Computed values

We ran r²SCAN+rVV10 on orthorhombic CsMgAlSe3 (No. 63) and found that its volume is 28 Å³ per atom.
We ran r²SCAN+U on cubic BaFeO3 (Pm-3m) and found that its volume is 12 Å³ per atom. Experiment gives BaFeO3 (R3m) a volume of 13.08 Å³/atom (293 K, diffraction).
We ran r²SCAN+rVV10 on triclinic PdSe2Br6 (No. 2) and found that its volume is 30 Å³ per atom.
When hexagonal CaCdSn (No. 189) is calculated with DFT (r2SCAN), the volume is 26 Å³ per atom.
When monoclinic Mn3CrO8 (No. 10) is calculated with r²SCAN+U, the volume is 9 Å³ per atom.
We ran DFT (PBE) on cubic LaCoSi (No. 198) and found that its volume is 20 Å³ per atom.
When monoclinic Na5Fe2Au3O10 (No. 12) is calculated with r²SCAN+U, the volume is 13 Å³ per atom.
We ran DFT (r2SCAN) on SrLu2HfO6 (P21) (no spin) and found that its volume is 13 Å³ per atom.
We ran DFT (r2SCAN) on rhombohedral LiCoFe4O8 (No. 160) and found that its volume is 10 Å³ per atom.
When Rb3Cr4F12 (R-3) is calculated with r²SCAN+U, the volume is 15 Å³ per atom.
When trigonal V6Ir6Be2Ge5 (No. 156) is calculated with DFT (r2SCAN), the volume is 15 Å³ per atom.
When Ca2AuSb (Fm-3m) is calculated with DFT (r2SCAN), the volume is 26 Å³ per atom.
We ran r²SCAN+D4 on trigonal Ag2PS3 (No. 149) and found that its volume is 21 Å³ per atom. Experimentally, Ag2PS3 (P212121) has a volume of 20.21 Å³/atom (diffraction).
When rhombohedral Ni5O8 (No. 166) is calculated with PBE+U, the volume is 11 Å³ per atom.
When cubic K2TlBi (No. 225) is calculated with r²SCAN+rVV10, the volume is 35 Å³ per atom.
When hexagonal CaTi2B6 (No. 191) is calculated with DFT (PBE), the volume is 10 Å³ per atom.
We ran DFT (r2SCAN) on AcCrAsF (P4/nmm) and found that its volume is 20 Å³ per atom.
When monoclinic CsLaGeS4 (No. 4) is calculated with DFT (PBE), the volume is 31 Å³ per atom.
When trigonal BeCO3 (No. 152) is calculated with PBE0, the volume is 9 Å³ per atom.
We ran DFT (r2SCAN) on tetragonal PdPt3S4 (No. 84) and found that its volume is 17 Å³ per atom.
We ran DFT (PBEsol) on tetragonal RbTl4S3 (No. 97) and found that its volume is 30 Å³ per atom.
When Na5Tl3Fe2O10 (C2/m) is calculated with r²SCAN+U, the volume is 12 Å³ per atom.
When W (Im-3m) is calculated with DFT (r2SCAN), the volume is 16 Å³ per atom. When W (Im-3m) is measured, the volume is 15.85 Å³/atom (diffraction).
When hexagonal La3AsTe2 (No. 194) is calculated with DFT (r2SCAN), the volume is 33 Å³ per atom.